{"compound": "TiO2(B)", "method": "r2SCAN", "cell parameter a [angstrom]": 12.19, "unit-cell edge length b [angstrom]": 3.733, "c-axis length [angstrom]": 6.560, "ρ_calc [g cm⁻³]": 3.717, "mean NN distance [angstrom]": 1.851, "β (conventional cell) [°]": 107.0, "observed": "a = 12.179, b = 3.741, c = 6.525 Å (powder, diffraction, on the paper's own axes), density 3.73 g/cm³ (TiO2(B), monoclinic)"}
{"compound": "MoWSi3C5", "space_group": "R3m, No. 160", "method": "PET-OMat-S (machine-learned potential)", "remark": "without LO-TO splitting", "top zone-centre optical mode [cm-1]": 792}
{"compound": "ZrPbP2O8", "space_group": "P-3m1, No. 164", "system": "with the lattice vectors of BaZrP2O8", "method": "PBEsol", "remark": "without LO-TO splitting", "top zone-centre optical mode [cm-1]": 1140}
{"compound": "Sn2Cd2SSe3", "space_group": "R3m", "method": "SevenNet-l3i5 (machine-learned potential)", "atomic volume [Å3/atom]": 25.0}